Calculated properties

Mg2MnB6 (magnesium manganese boride) (C2/m), (001)-oriented surface, 12.4 Å film by GGA-PBE → density of states within about 0.2 eV of the Fermi level 0.288 states/eV per atom, spin polarisation near the Fermi level 8.18 %
rhombohedral Sb2Te3 (R-3m), Bi substituting for Te (3-fold site), under +3% of biaxial strain in the (0001) plane, 8.33% Bi by PBEsol+D3(BJ) → calculated gap between filled and empty levels 0.000 eV
AuPS4 (I-4), (100) surface, 9.8 Å film by GGA-PBEsol (remark: doubtful: it includes the strain energy of another functional's geometry) → surface energy -0.1 J/m2
HfPtS4 (P2/m), sheet, 3 layers by HSE (remark: doubtful: the cells may differ in a second way, such as a distortion that only some of them made, so their differences needn't come from the stated change) → calculated band gap 1.5 eV
ordered WTe1.5S0.5, freestanding sheet by GGA-PBEsol (remark: doubtful) → energy of formation -0.2 eV/atom
Mo4S4SeTe3 (P3m1), Cl incorporated on the S sublattice (site 3 of 4), 25% Cl by rVV10 → density of states within about 0.4 eV of the Fermi level 0.299 states/eV per atom
WSSe (R3m), freestanding sheet, 2 layers by SCAN (remark: doubtful) → electron affinity 4.7 eV
Y3Pd4 intermetallic (R-3), neutral vacancy on the Pd sublattice (site 2 of 3), 28-atom cell by r²SCAN → mean outward shift of the defect site's first shell of neighbours -0.016 Å, largest shift of a host atom 0.054 Å
zinc-blende ScN (F-43m) by MACE-MPA-0 (machine-learned potential) → volume 15 Å³/atom; vs experiment: ScN (Fm-3m): volume = 10.94 Å³/atom (diffraction)
B1 TaC by r²SCAN → lattice constant a 4.463 Å, density 14.41 g/cm³, mean distance to the nearest neighbour 2.232 Å, shortest distance between two atoms 2.232 Å; vs experiment: a = 4.456 Å, density = 14.49 g/cm³ (NaCl type)
Al5BN4P2 (P3m1), Se substituting for P (3-fold site), 1 in 8 by LDA → lattice constant a 3.152 Å, lattice constant c 16.53 Å, mean distance from the doped site to its 3 nearest neighbours 2.118 Å, change in volume per atom 0.932 %
ZrGeSb (P4/nmm), (101) surface, 6.9 Å film by GGA-PBEsol → calculated band gap 0.0 eV
Mg3ZnIn2 (P-62m) by GGA-PBE → lattice constant a 5.724 Å, lattice constant c 4.755 Å, density 4.527 g/cm³, mean distance to the nearest neighbour 3.020 Å, shortest distance between two atoms 2.990 Å
chromatite (CaCrO4), neutral Cr on the Ca site, 36-atom cell by r2SCAN0 (remark: doubtful) → calculated widest gap near the Fermi level 2.105 eV
Fe3Ge2 (P-6m2), (11-20) surface, 3.9 Å film by r²SCAN (remark: doubtful: it includes the strain energy of another functional's geometry) → surface energy 1.3 J/m2
LiMg2 intermetallic (P-3m1), (10-10)-oriented surface, 10.9 Å film by GGA-PBE (remark: doubtful: it includes the strain energy of another functional's geometry) → surface energy 0.7 J/m2
Si2CGe (R3m), (11-20)-oriented surface, 8.4 Å film by revPBE (remark: doubtful: it includes the strain energy of another functional's geometry) → surface energy 0.3 J/m2
BaAg2SnSe4 (barium silver tin selenide) (I222), (010)-oriented surface, 3.7 Å film by GGA-PBEsol → calculated band gap 1.8 eV; vs experiment: bulk BaAg2SnSe4 (orthorhombic, I222): band gap = 1.42 eV
ordered NaCl0.5Br0.5 (R-3m), (10-10)-oriented surface, 10.8 Å film by GGA-PBE → mean distance to the nearest neighbour 2.737 Å, distance between the film's outermost nuclei 9.766 Å, shortest distance between two atoms 2.602 Å
zinc-blende InP (F-43m), neutral P vacancy, 32-atom cell by r²SCAN → mean outward shift of the defect site's first shell of neighbours -0.219 Å, largest shift of a host atom 0.219 Å
TaWC (P3m1), B substituting for C, 1 in 9 by r²SCAN → density of states within about 0.4 eV of the Fermi level 0.333 states/eV per atom
BiSbTe3, freestanding sheet by HSE → ionization energy 5.5 eV
MgSnAs2 (magnesium tin arsenide) (R3m) by revPBE (remark: doubtful: it includes the strain energy of another functional's geometry) → energy of formation -0.2 eV/atom
rock-salt PbS, (110)-oriented surface, 8.3 Å film by GGA-PBEsol → ionization energy 4.6 eV; vs experiment: PbS (Fm-3m): ionisation energy = 5 eV (photoemission threshold)
ordered Ge1.5Si5.5C (Cm) by MACE-MPA-0 (machine-learned potential) → energy of formation 0.2 eV/atom
ordered WS1.5Se0.5 (P3m1), neutral vacancy on the S sublattice (site 3 of 3), 24-atom cell by PBE+D3(BJ) → calculated widest gap near the Fermi level 0.235 eV, calculated gap between filled and empty levels 0.235 eV
CaAl2Si2 (calcium aluminum silicide) (P-3m1), (11-20)-oriented surface, 6.2 Å film by PET-OMAD-S (machine-learned potential) → surface energy 1.0 J/m2
ordered ZrSe1.25S0.75 (P1) by r²SCAN → highest zone-centre vibration of the computed cell 330.3 cm⁻¹, energy of mixing from ZrS2 and ZrSe2 in the P21/c structure 17.59 meV/atom
InS (indium sulfide) (R3m), Bi incorporated on the S sublattice (site 2 of 2), 1 in 14 by LDA → calculated gap between filled and empty levels 0.000 eV
TaWSe4 (tantalum tungsten selenide) (Cm), freestanding sheet, 1 layer by GGA-PBEsol → density of states within about 0.2 eV of the Fermi level 0.536 states/eV per atom
TiLi intermetallic (P4/nmm) by GGA-PBEsol → lattice constant a 2.788 Å, lattice constant c 9.268 Å, density 2.527 g/cm³, mean distance to the nearest neighbour 2.754 Å, mean distance from Ti to its 12 nearest neighbours 2.888 Å
Co2ZrSi2 (cobalt zirconium silicide) (I4/mmm), (100)-oriented surface, 3.7 Å film by GGA-PBEsol → surface energy 2.7 J/m2